compound; symmetry; case; functional; remark; result; lab value
SrPdF6; #225; biaxially strained by +2% in the (001) plane; mBEEF; -; volume 20.7 Å³ per atom; -
AuCu; Pm-3m; -; DFT (LDA); doubtful: it includes the strain energy of another functional's geometry; formation energy -0.04 eV per atom; AuCu (phase not stated): formation enthalpy -4.46 kcal/mol (298.15 K)
wurtzite SiC; -; -0.8% [1-100] uniaxial strain; DFT-PBEsol; without LO-TO splitting; highest zone-center phonon 831 cm⁻¹; unstrained SiC (3C (zinc blende), F-43m): highest zone-centre phonon 797.5 cm⁻¹ (292 K, FTIR reflectance)
Ti2V2GeSi; #99; -; DFT-PBEsol; -; formation energy -0.68 eV per atom; -
Ba2TaSnO6; #225; -; r²SCAN+D3(BJ)-ATM; -; formation energy -2.82 eV per atom; -
TiFeCoSi; #216; biaxially strained by +0.75% in the (001) plane; LAK; -; "density of states within about 0.2 eV of the Fermi level 0.409 states/eV per atom; mean Fermi velocity 2.837 10⁵ m/s; spin polarisation near the Fermi level 96.22 %; largest spin moment on one atom 0.876 μB; energy relative to the unstrained cell 1.104 meV/atom; mean in-plane stress, positive in tension 1.993 GPa"; -
Cd3PbSTe3; P3m1; -; r²SCAN+SOC; -; volume 35.0 Å³ per atom; -
Li6Cl2I3Br; #1; -; DFT-r2SCAN; -; "mean electronic relative permittivity 2.832; long-wavelength refractive index (mean over directions) 1.683"; -
CsNO2; #8; -; MGGAC; doubtful; hole mass (harmonic mean over directions) 3.971 m_e; -
GeSi2; #164; P = 2 GPa; GFN1-xTB (tight binding); -; volume 22.3 Å³ per atom; -
MgZnSSe; #115; biaxially strained by +3% in the (001) plane; DFT-HSE06; -; calculated smallest direct gap 3.068 eV; -
MgSiSb2; Pna21; -; DFT-r2SCAN; -; static dielectric constant 12.0; -
MgAg2Al2; #12; -; EAM (force field); "doubtful: it relaxed to a cell whose proportions differ from the given one's by over 8%; without LO-TO splitting"; highest zone-center phonon 250 cm⁻¹; -
MoRh; R-3m; -; optPBE-vdW; -; "density of states within about 0.2 eV of the Fermi level 0.975 states/eV per atom; mean Fermi velocity 5.747 10⁵ m/s; energy relative to the Pmma structure 162.9 meV/atom"; -
NbPtCu4; #216; biaxially strained by -0.8% in the (110) plane; DFT-HSE06; -; calculated band gap 0.00 eV; -
Y2Mn4Sn3Si; #38; -; DFT-PBEsol; not the ground state; "energy of mixing from YMn2Si2 and YMn2Sn2 in the I4/mmm structure 11.99 meV/atom; Poisson's ratio (Hill average) 0.342; longitudinal speed of sound in a polycrystal 4.717 km/s; transverse speed of sound in a polycrystal 2.314 km/s; elastic Debye temperature 292.0 K"; -
AuGeTaO5; #15; lattice parameters set to AgGeTaO5 values; DFT-r2SCAN; -; "lowest optical phonon at the zone centre (negative if imaginary) -98.43 cm⁻¹; mean electronic relative permittivity 4.857; long-wavelength refractive index (mean over directions) 2.204"; -
LaSbO4; #88; -; DFT-PBEsol; -; elastic Debye temperature 299.2 K; -
NbIr2Cu; #123; -; DFT-HSE06; -; "density of states within about 0.2 eV of the Fermi level 0.167 states/eV per atom; mean Fermi velocity 7.024 10⁵ m/s; shear modulus (Hill average) 125.3 GPa; Young's modulus (Hill average) 327.0 GPa; elastic constant C11 398.9 GPa; elastic constant C12 195.8 GPa"; -
LiScAgAl; F-43m; -; rev-vdW-DF2; -; volume 16.9 Å³ per atom; -
NaAgF6; #166; P = 1.5 GPa; DSH; -; calculated band gap 5.19 eV; -
AlBNP; #26; biaxially strained by +3% in the (100) plane; DFT-r2SCAN; without LO-TO splitting; highest zone-center phonon 837 cm⁻¹; -
YTeBr; #129; -; DFT-HSE06; -; calculated smallest direct gap 1.393 eV; -
Ca2Ir3As; #166; -; DFT-HSE06; -; volume 17.6 Å³ per atom; -
BaGeP2S8; #12; -; DFT-r2SCAN; without LO-TO splitting; highest zone-center phonon 602 cm⁻¹; -
CsK3Au2Sb2; #6; -; MACE-MPA-0 (machine-learned potential); without LO-TO splitting; highest zone-center phonon 176 cm⁻¹; -
rhombohedral Ni3C; -; biaxially strained by +2% in the (10-10) plane; DFT-PBEsol; -; volume 9.6 Å³ per atom; -
AgNO3; #167; sheared by +1.5% between the [0001] and [11-20] axes; mBEEF; -; "energy relative to the unstrained cell 0.072 meV/atom; shear stress 0.116 GPa"; -
TiGeO4; #119; biaxially strained by -2.4% in the (001) plane; DFT-PBEsol; doubtful; hole mass (harmonic mean over directions) 2.187 m_e; -
Pb2Sn2SeS2Te; Cm; -; DFT-r2SCAN; -; formation energy -0.49 eV per atom; -
BaSrLaCa3; #139; -; r²SCAN+SOC; -; formation energy 0.08 eV per atom; -
In5Ga2P5As2; #160; P = 3 GPa; mTASK; -; calculated smallest direct gap 1.252 eV; -